Simulation summary

r²SCAN run on α-USi₂ finished: volume = 17.5 Å³/atom [lab value: volume = 18.14 Å³/atom (diffraction)]
GFN1-xTB (tight binding) run on NbS2 (space group R-3m) finished: volume = 16.0 Å³/atom
PET-OMAD-S (machine-learned potential) run on monoclinic CsKCAs₂ (space group No. 12), SL with (m, n) = (4, 4) finished: volume = 35.1 Å³/atom
GGA-PBEsol run on rhombohedral Ca₄Co₃Ir₃Pb₂ (space group No. 166), SL with (m, n) = (2, 2) finished: volume = 18.9 Å³/atom
HSEsol run on tetragonal Hf₂Sn (space group No. 139) finished: volume = 21.2 Å³/atom
r²SCAN run on tetragonal BaZn₂Bi₂ (space group No. 139) finished: volume = 28.4 Å³/atom
HSE run on hexagonal Pd₂Te (space group No. 194) finished: volume = 19.3 Å³/atom
r²SCAN run on Hf3Zr3N2 (space group R-3), 2 + 2 superlattice finished: volume = 17.7 Å³/atom
MACE-MPA-0 (machine-learned potential) run on tetragonal RhAl₄ (space group No. 87) finished: volume = 14.9 Å³/atom
HSE run on WBC (space group P2/c), 2 + 2 superlattice finished: volume = 8.9 Å³/atom
rev-vdW-DF2 run on rhombohedral TaSeS (space group No. 160), SL with (m, n) = (1, 1) finished: volume = 20.9 Å³/atom
GGA-PBEsol run on rhombohedral GaBiAl₂O₆ (space group No. 146), SL with (m, n) = (2, 2) finished: volume = 10.1 Å³/atom
GGA-PBEsol run on tetragonal Mn₂FeIr₂CoGa₂ (space group No. 115) finished: volume = 12.5 Å³/atom
PET-OMAD-S (machine-learned potential) run on WPd2Au (space group R-3m) finished: volume = 15.3 Å³/atom
MACE-MPA-0+D3(BJ) (machine-learned potential) run on delafossite CuAlO2 (space group R-3m) finished: volume = 10.1 Å³/atom [lab value: volume = 10.04 Å³/atom (diffraction)]
PET-OMat-S (machine-learned potential) run on rhombohedral LiSmTe₂ (space group No. 166) finished: volume = 29.9 Å³/atom